DFT results

With an optimally tuned hybrid with spin-orbit coupling, we obtain for chalcopyrite zinc germanium phosphide (on the r2SCAN structure) a theoretical min. direct gap of 2.05 eV. In experiments on it, the smallest direct gap is 2.37 eV (chalcopyrite, 300 K, A transition, pseudodirect material).
With G0W0@r2SCAN, plus r2SCAN's shift by spin-orbit coupling, we obtain for Hg₃Tl₂Te₄ (C2/c, monoclinic) (on the r2SCAN+rVV10 structure) a theoretical min. direct gap of 1.28 eV. Experimentally, it has an optical gap of 0.9 eV (at an unstated temperature).
Calculations on LiBaB9O15 (R-3c) (on the r2SCAN structure) with G0W0@r2SCAN, plus r2SCAN's shift by spin-orbit coupling yield a theoretical min. direct gap of 9.02 eV.
Calculations on half-Heusler zirconium nickel tin with r²SCAN yield a theoretical min. direct gap of 1.16 eV. Measurements on it find a smallest direct gap of 1.0 eV (half-Heusler, single crystal, optical reflectivity with Kramers-Kronig analysis).
Calculations on tetraindium tritelluride (In₄Te₃) (Pnnm, orthorhombic) (on the r2SCAN+rVV10 structure) with G0W0@HSE06 yield a theoretical min. direct gap of 0.66 eV. As measured, it has a band gap of 0.48 eV.
With evGW0, we obtain for boron subphosphide (B₆P) (R-3m, rhombohedral) (on the r2SCAN structure) a theoretical min. direct gap of 3.74 eV.
With revPBE+D3, we obtain for wurtzite CdS (P63mc) a theoretical min. direct gap of 1.36 eV. In the lab, it shows a band gap of 2.5 eV (wurtzite).
With G0W0@HSE06, we obtain for AsI3 (R-3) (on the r2SCAN+rVV10 structure) a theoretical min. direct gap of 3.33 eV.